C6H8IN3O2 (P-1): theory against experiment

### Volume
| source | value | notes |
|---|---|---|
| measured | 11.45 Å³/atom | 298 K, diffraction |
| r2SCAN+rVV10 | 10.52 Å³/atom | calculated |